Calculated properties

Within r2SCAN, hexagonal Y2O2S (P-3m1) is found to have a G of 70.6 GPa and a modulus of elasticity in tension of 179 GPa. Within r2SCAN, rhombohedral ZnInGaO4 (R3m) is found to have a G of 63 GPa and a modulus of elasticity in tension of 170 GPa. Experimentally, LiCoO2 (R-3m) has a shear modulus of 80 GPa (pulse-echo ultrasound) and a Young's modulus of 198 GPa (pulse-echo ultrasound). cubic LiCoO2 (Fd-3m) was studied in r2SCAN, where its G equals 110 GPa and its modulus of elasticity in tension equals 273 GPa. Within r2SCAN, hexagonal Rh7B3 (P63mc) is found to have a G of 68 GPa and a modulus of elasticity in tension of 188 GPa. Nd2MgN2Se (P63/mmc) was studied in r2SCAN, where its G equals 22.4 GPa and its modulus of elasticity in tension equals 62.5 GPa. Within r2SCAN, trigonal Mg2ZnO3 (P-3m1) is found to have a G of 104 GPa and a modulus of elasticity in tension of 261 GPa. orthorhombic AcB4O6N (Pmn21) was studied in r2SCAN, where its G equals 135 GPa and its modulus of elasticity in tension equals 325 GPa. Within r2SCAN, monoclinic CoAl3O6 (P2) is found to have a G of 166 GPa and a modulus of elasticity in tension of 411 GPa. hexagonal LiReN2 (P63/mmc) was studied in r2SCAN, where its G equals 134 GPa and its modulus of elasticity in tension equals 328 GPa. Within r2SCAN, Si3BC3P (P3m1) is found to have a G of 188 GPa and a modulus of elasticity in tension of 433 GPa. Within r2SCAN, Cu2GaAl2 (P-3m1) is found to have a G of 42 GPa and a modulus of elasticity in tension of 112 GPa. Within r2SCAN, tetragonal ThOSe (P4/nmm) is found to have a G of 64 GPa and a modulus of elasticity in tension of 163 GPa. When Ga2O3 (R-3c) is measured, the Young's modulus is 283.4 GPa (film, (0001) face, nanoindentation). When Ga2O3 (β, C2/m) is measured, the shear modulus is 88 GPa (Voigt average from measured single-crystal stiffnesses). alpha-Ga2O3 (R-3c) was studied in r2SCAN, where its G equals 104 GPa and its modulus of elasticity in tension equals 271 GPa. Within r2SCAN, tetragonal BaY2NiO5 (P4/mbm) (no spin) is found to have a G of 83 GPa and a modulus of elasticity in tension of 211 GPa. Experimentally, MgF2 (P42/mnm) has a shear modulus of 53.9 GPa and a Young's modulus of 139 GPa. Within r2SCAN, MgF2 (Pa-3) is found to have a G of 63 GPa and a modulus of elasticity in tension of 160 GPa. Within r2SCAN, hexagonal Mg2TiO3 (P63/mmc) is found to have a G of 158 GPa and a modulus of elasticity in tension of 373 GPa. hexagonal La2Cu3As3 (P6322) was studied in r2SCAN, where its G equals 40 GPa and its modulus of elasticity in tension equals 102 GPa. Within r2SCAN, monoclinic NdPaN2Se (P2/m) is found to have a G of 66 GPa and a modulus of elasticity in tension of 167 GPa. wurtzite AlP was studied in r2SCAN, where its G equals 50 GPa and its modulus of elasticity in tension equals 127 GPa. Within r2SCAN, Nd2ZrC2Se (P63/mmc) is found to have a G of 73 GPa and a modulus of elasticity in tension of 183 GPa. In the lab, ZrAl3 (I4/mmm) shows a Young's modulus of 196 GPa (tetragonal). Within r2SCAN, D023 ZrAl3 (I4/mmm) is found to have a G of 91 GPa and a modulus of elasticity in tension of 214 GPa. full-Heusler Ru2TiSi was studied in r2SCAN, where its G equals 149 GPa and its modulus of elasticity in tension equals 377 GPa. Within r2SCAN, orthorhombic Tl2SnO3 (Cmcm) is found to have a G of 10 GPa and a modulus of elasticity in tension of 26 GPa. LiPbF3 (Pm-3m) was studied in r2SCAN, where its G equals 48 GPa and its modulus of elasticity in tension equals 123 GPa. Within r2SCAN, monoclinic Ba2Pd6Sb (C2/m) is found to have a G of 23 GPa and a modulus of elasticity in tension of 64 GPa. In the lab, FeS2 (pyrite, Pa-3) shows a shear modulus of 132.5 GPa and a Young's modulus of 286.8 GPa (298 K, average value). marcasite FeS2 (Pnnm) was studied in r2SCAN, where its G equals 136 GPa and its modulus of elasticity in tension equals 316 GPa. triclinic TaSbO5 (P-1) was studied in r2SCAN, where its G equals 89 GPa and its modulus of elasticity in tension equals 220 GPa.